First-principles data

| Formula | Space group | System | Functional | Remark | Result | lab value |
|---|---|---|---|---|---|---|
| NiAg2Ir4 | Cm | - | r2SCAN | - | Ir–neighbour distance averaged over the 12 closest atoms 2.733 Å | - |
| β-GaSe | P63/mmc | Te substituting for Se, 1 in 16 | TM | - | calculated largest spacing between adjacent energy levels near the Fermi level 1.208 eV; calculated E_LUMO − E_HOMO 1.208 eV | undoped GaSe (P63/mmc): band gap = 2.0 eV |
| SrTlO2Br | P21/m | (010) face, 4.4 Å slab | r2SCAN | - | specific surface energy 0.4 J/m² | - |
| Cu3O2F2 | P21/c | (010) face, 9.0 Å slab | PBEsol+DMFT | - | maximum PM-phase persistent d-shell moment 0.909 μB; largest instantaneous d-shell moment m_inst 0.962 μB | - |
| pseudobrookite-type Al2TiO5 | - | Mn_Ti, 1 out of 6 | PBEsol | - | total magnetic moment per cell 3 μB; maximum local spin moment 2.428 μB | - |
| Fe6GaGe | P-6m2 | - | r2SCAN | - | electronic DOS in a window of about ±0.4 eV centered on the Fermi energy 0.584 states/eV per atom; spin polarization near the Fermi level -36.01 %; maximum local spin moment 2.664 μB | - |
| Mg2LaPd | Cmcm | (100) surface, 10.7 Å film | r2SCAN+SOC | - | electronic DOS in a window of about ±0.2 eV centered on the Fermi energy 0.728 states/eV per atom | - |
| CaPb2Br6 | - | Te substituting for Br (next to 3 Pb) in a sheet, 1 in 18 | rev-vdW-DF2 | - | calculated largest spacing between adjacent energy levels near the Fermi level 2.311 eV; calculated E_LUMO − E_HOMO 0.167 eV | - |
| Zr2PtGe | - | film with its surfaces parallel to the (010) planes, ca. 8 Å thick, in the ordered crystal's own setting, outermost Pt sites occupied by Pd | HSE06 | - | electronic DOS in a window of about ±0.2 eV centered on the Fermi energy 0.495 states/eV per atom | - |
| UAu2Al2 | Cmme | - | HSE06 | not the ground state | electronic DOS in a window of about ±0.4 eV centered on the Fermi energy 0.496 states/eV per atom; spin polarization near the Fermi level 17.81 %; maximum local spin moment 2.730 μB | - |
| Ag2ZnSnSTe3 | Cm | I_Te (site 2 of 2), 1 out of 12 | HSE06 | - | calculated E_LUMO − E_HOMO 0.000 eV | - |
| ThPbI5Br | Cc | Ta_Th, 1 out of 4 | HSE06 | - | unit cell dimension a 7.642 Å; unit-cell edge length b 13.32 Å; cell parameter along the c axis 13.99 Å; average bond length at the dopant site (6 nearest neighbors) 2.756 Å; ΔV/V (per-atom volumes) -2.803 % | - |
| Mn2NiO8 | - | Ru_Mn in a sheet, 1 out of 6 | r2SCAN+rVV10 | - | total magnetic moment per cell 7 μB; maximum local spin moment 1.475 μB | - |
| MoSiC2 | P1 | neutral Vac_Si (site 1 of 3), cell size N_atoms = 24 | OFR2 | - | electronic DOS in a window of about ±0.4 eV centered on the Fermi energy 0.442 states/eV per atom | - |
| Nb4CuSi | P4/mcc | - | LDA | - | electronic DOS in a window of about ±0.4 eV centered on the Fermi energy 0.894 states/eV per atom | - |
| Ga5Al2Sb7 | R3m | neutral Al_Sb (site 6 of 7), relative to the pure elements, supercell of 42 atoms | r2SCAN+rVV10 | doubtful | defect formation energy 1.9 eV | - |